Simulation summary

We ran HSE06+D3(BJ) on Hf2Ni2BiSb [C2/m] and found that its computed band gap is 0.0 eV. When IrRh2In3 [Cmmm] is calculated with PET-OMat-S (machine-learned potential), the Hill-averaged shear modulus GH is 50.39 GPa, the Hill-averaged Young's modulus is 136.3 GPa, the VRH Poisson's ratio is 0.353, the polycrystalline P-wave velocity is 4.289 km s⁻¹, the polycrystalline transverse sound velocity is 2.045 km s⁻¹ and the Debye temperature derived from elastic moduli is 266.1 K. When Pb4Se3Te [P4/mmm] is calculated with HSE06 hybrid DFT, the a-axis lattice constant is 4.427 Å, the c is 12.54 Å, the crystal density is 8.061 g/cm3, the mean NN distance is 3.087 Å and the minimum interatomic distance is 3.041 Å. We ran r2SCAN+D3(BJ)+SOC on S_Se in K2HgGeSe4 [I-42m] (1 in 16) and found that its computed largest energy gap near the Fermi level is 1.782 eV and its computed energy gap between occupied and unoccupied states is 1.782 eV. We ran optB88-vdW on Y2Pd2Al [P4/mbm] (remark: doubtful: it includes the strain energy of another functional's geometry) and found that its formation energy per atom is -0.9 eV/atom. When Bi8Te3SeS2 [Pm] is calculated with GFN1-xTB (tight binding) (remark: doubtful: it relaxed to a cell whose proportions differ from the given one's by over 8%), the V/N is 28 Å^3/atom. We ran DFT (PBEsol) on the (11-20) surface of KTmS2 [R-3m] (6.0 Å film) and found that its work function is 4.2 eV. When ScVPd14 [P4/mmm] is calculated with AM05, the electronic density of states near the Fermi level (within about 0.4 eV) is 1.178 states/eV per atom, the near-EF spin polarization is 6.88 % and the maximum spin magnetic moment on a single atom is 0.710 μ_B. When CuZnHgBSe4 [C2] is calculated with r2SCAN meta-GGA, the a-axis lattice constant is 8.022 Å, the b-axis length is 10.43 Å, the c is 5.669 Å, the crystal density is 6.496 g/cm3, the mean NN distance is 2.245 Å and the average distance d_avg from Hg to the 4 nearest atoms is 2.694 Å. We ran HSE06 hybrid DFT on Ti5FeN6(010) [C2/m] (8.9 Å film) (remark: not the ground state) and found that its work function is 3.2 eV. When Al_Ga (site 2 of 3) in Mg2NiGa8 [Cmmm] (1 in 24) is calculated with PET-OMAD-S (machine-learned potential), the energy of substitution is 0.1 eV. We ran DFT (PBEsol) on C_i× in PdNi3In6 [P3m1] (30-atom cell) and found that its electronic density of states near the Fermi level (within about 0.4 eV) is 0.330 states/eV per atom. When Cd_Mg in MgLaPt2Al2 [P-3m1] (1 in 6) is calculated with vdW-DF-C09, the electronic density of states near the Fermi level (within about 0.4 eV) is 0.559 states/eV per atom. We ran GAM on MnSb2O6 [P-31m] and found that its maximum spin magnetic moment on a single atom is 4.625 μ_B. In the lab, MnSb2O6 (trigonal chiral P321) shows an ordered moment of 4.6 μB (for Mn, 2.6 K, neutron powder diffraction). We ran r2SCAN meta-GGA on Au5Cu2(001) [C2/c] (10.9 Å film) (remark: doubtful: the cells may differ in a second way, such as a distortion that only some of them made, so their differences needn't come from the stated change) and found that its work function is 5.0 eV. When Cr substituting for V in VPd2Cu [Fmmm] (1 in 8) is calculated with BEEF-vdW, the electronic density of states near the Fermi level (within about 0.4 eV) is 0.794 states/eV per atom, the near-EF spin polarization is -1.24 %, the net spin magnetisation per cell is 1.212 μ_B and the maximum spin magnetic moment on a single atom is 3.177 μ_B. When B3PN2 [Cmcm] is calculated with vdW-DF, the harmonic mean of the directional hole effective masses is 0.295 mₑ. We ran MACE-MPA-0+D3(BJ) (machine-learned potential) on K substituting for Bi (site 2 of 2) in BiTaO4 [P-1] (1 in 4) and found that its energy of substitution is 1.5 eV. We ran DFT (PBEsol) on Ag_Cu in Na3Cu2SbO6 [C2/m] (1 in 6) (remark: not the ground state) and found that its net spin magnetisation per cell is 4 μ_B and its maximum spin magnetic moment on a single atom is 0.587 μ_B. We ran HSE06 hybrid DFT on MgCd2Se3(11-20) [P-3m1] (7.9 Å film) and found that its surface energy per unit area is 0.5 J m-2. We ran DFT-LDA on ZrCoSi [Pnma] and found that its electronic density of states near the Fermi level (within about 0.4 eV) is 0.721 states/eV per atom. When W2MoCrN4(11-20) [P-6m2] (4.2 Å film) is calculated with r2SCAN meta-GGA, the mean NN distance is 2.031 Å, the vertical distance between the film's topmost and bottommost nuclei is 2.765 Å and the minimum interatomic distance is 1.935 Å. We ran DFT (PBEsol) on TiIn3(100) [I4/mmm] (4.2 Å film) and found that its work function is 4.0 eV. We ran HISS on a sheet of PbSnS2 [P21/c] (2 layers) and found that its conduction band minimum below the vacuum level is 2.8 eV.